{"formula": "AgCo2Ge", "sg": "Fm-3m", "case": "on the lattice of LiCo2Ge", "xc": "SCAN", "theoretical band gap [eV]": 0.00}
{"formula": "AlBAs2", "sg": "P-4m2", "case": "-1% biaxial strain in the (001) plane", "xc": "WC", "theoretical band gap [eV]": 0.44}
{"formula": "rock-salt SrO", "sg": "Fm-3m", "case": "at 12 GPa", "xc": "GW (G0W0 from PBE)", "theoretical band gap [eV]": 4.83, "experiment": "SrO (Fm-3m) at ambient pressure: band gap = 5.7 eV"}
{"formula": "ZrPtGe", "sg": "F-43m", "case": "+2% biaxial strain in the (111) plane", "xc": "PBE0@PBE", "theoretical band gap [eV]": 1.79}
{"formula": "anatase TiO2", "sg": "I41/amd", "case": "at 1.5 GPa", "xc": "GFN1-xTB (tight binding)", "theoretical band gap [eV]": 1.72, "experiment": "TiO2 (anatase, I41/amd) at ambient pressure: band gap = 3.2 eV (bulk)"}
{"formula": "SrSi", "sg": "Cmcm", "case": "on the lattice of BaSi", "xc": "DFT-PBEsol", "theoretical band gap [eV]": 0.00}
{"formula": "bcc Ag", "xc": "DFT-r2SCAN", "theoretical band gap [eV]": 0.00, "experiment": "Ag (phase not stated): band gap = 0 eV (a metal, no gap)"}
{"formula": "NaAlSi", "sg": "P4/nmm", "xc": "PBE+D3(BJ)", "theoretical band gap [eV]": 0.00, "experiment": "band gap = 0 eV (a metal, no gap)"}
{"formula": "BaMg2P2", "sg": "P-3m1", "xc": "PBE0@PBE", "theoretical band gap [eV]": 2.45}
{"formula": "NaSrSb", "sg": "P-62m", "case": "on the lattice of NaSrAs", "xc": "HSE06@PBE", "theoretical band gap [eV]": 1.53}
{"formula": "cooperite (PtS)", "case": "at 4 GPa", "xc": "GW (G0W0 from PBE)", "theoretical band gap [eV]": 1.06, "experiment": "PtS (P42/mmc) at ambient pressure: optical gap = 0.8 eV (298 K)"}
{"formula": "CsCl-type CsBr", "sg": "Pm-3m", "case": "at 8 GPa", "xc": "PBE0", "theoretical band gap [eV]": 6.04, "experiment": "CsBr (Pm-3m) at ambient pressure: band gap = 7.3 eV"}
{"formula": "KLaO2", "sg": "R-3m", "xc": "DFT-PBEsol", "theoretical band gap [eV]": 3.75}
{"formula": "AlB3N4", "sg": "P-43m", "case": "+3.38% shear strain between [110] and [001]", "xc": "DFT-HSE06", "theoretical band gap [eV]": 4.76}
{"formula": "InGaN2", "sg": "R3m", "xc": "GW (G0W0 from PBE)", "theoretical band gap [eV]": 0.83, "experiment": "In0.5Ga0.5N (alloy, wurtzite, P63mc): band gap = 1.75 eV (film, 295 K, optical absorption)"}
{"formula": "rock-salt BaO", "sg": "Fm-3m", "xc": "HSE06@PBE", "theoretical band gap [eV]": 3.33, "experiment": "band gap = 4.0 eV (rocksalt)"}
{"formula": "KF", "sg": "Fm-3m", "case": "at 3 GPa", "xc": "PBE0", "theoretical band gap [eV]": 9.58, "experiment": "KF (Fm-3m) at ambient pressure: band gap = 10.8 eV"}
{"formula": "Cd2TeSe", "sg": "P-4m2", "xc": "HSE06@PBE", "theoretical band gap [eV]": 1.23}
{"formula": "cubic AlP", "case": "-1% uniaxial strain along [111]", "xc": "RPBE", "theoretical band gap [eV]": 1.67, "experiment": "unstrained AlP (zincblende, F-43m): band gap = 2.52 eV (300 K, indirect)"}
{"formula": "rock-salt SiC", "sg": "Fm-3m", "xc": "PBE+D3", "theoretical band gap [eV]": 0.00, "experiment": "SiC (6H, P63mc): band gap = 3.05 eV"}
{"formula": "TaP2", "sg": "P6/mmm", "xc": "DFT-r2SCAN", "theoretical band gap [eV]": 0.00}
{"formula": "SrGaSnH", "sg": "P3m1", "case": "+1.6% biaxial strain in the (0001) plane", "xc": "HSE06@PBE", "theoretical band gap [eV]": 0.91}
{"formula": "BN", "sg": "F-43m", "case": "-3% biaxial strain in the (110) plane", "xc": "WC", "theoretical band gap [eV]": 3.97, "experiment": "unstrained BN (zincblende, F-43m): band gap = 6.4 eV (300 K, indirect)"}
{"formula": "SiGe", "sg": "P-6m2", "case": "-3.6% biaxial strain in the (10-10) plane, other dimensions held", "xc": "WC", "theoretical band gap [eV]": 0.00, "experiment": "Si0.5Ge0.5 (alloy, amorphous): optical gap = 1.43 eV (film, hydrogenated a-Si,Ge:H, about 50 at.% Ge, magnetron sputtered, Tauc plot)"}